{"formula": "Rb4NaGeO3N2H3", "sg": "No. 2", "xc": "G0W0 from r2SCAN, before the exciton", "calculated band gap by G0W0, before the exciton [eV]": 4.44}
{"formula": "TiMnCaN3", "sg": "No. 12", "xc": "r2SCAN+U", "volume [Å³/atom]": 12}
{"formula": "gamma-Ge3N4", "observed": "highest zone-centre phonon = 854 cm⁻¹ (polycrystal, Raman)", "xc": "r2SCAN, harmonic", "lowest optical phonon at Γ (negative if imaginary) by r2SCAN [cm⁻¹]": 155, "highest phonon at Γ without the LO shift by r2SCAN [cm⁻¹]": 853, "lowest phonon among the waves that double the cell (negative if imaginary) by r2SCAN [cm⁻¹]": 131, "most imaginary phonon (negative, or 0 if there is none) by r2SCAN [cm⁻¹]": 0, "top of the phonon spectrum by r2SCAN [cm⁻¹]": 856, "mean phonon frequency by r2SCAN [cm⁻¹]": 463}
{"formula": "AlFeSr2O5", "sg": "No. 46", "xc": "r2SCAN+U", "volume [Å³/atom]": 13}
{"formula": "TiN", "sg": "F-43m", "case": "(331) surface", "xc": "r²SCAN", "surface energy [J/m2]": 1.8}
{"formula": "RhSbTeO6", "sg": "No. 14", "xc": "r2SCAN+rVV10", "net moment [μB/atom]": 0.0}
{"formula": "IrMg3O6", "sg": "No. 148", "xc": "HSE", "calculated least direct gap [eV]": 2.05}
{"formula": "YRhHgZn3", "sg": "R3m", "xc": "r²SCAN", "energy of formation [eV/atom]": -0.5}
{"formula": "NbNi2O5", "sg": "No. 9", "xc": "r2SCAN+U", "largest atomic moment [μB]": 1.58, "magnetisation [T]": 0.00, "lead of parallel spins over the best other order [meV per magnetic atom]": -4}
{"formula": "Sm4Ba3O9", "sg": "No. 146", "xc": "r2SCANh", "remark": "4f levels left out", "calculated band gap [eV]": 4.4}
{"formula": "Y5Gd3O12", "sg": "No. 1", "xc": "r²SCAN", "energy of formation [eV/atom]": -3.8}
{"formula": "Ti5AgLi12Si6O29", "sg": "No. 8", "xc": "HSE", "calculated least direct gap [eV]": 2.48}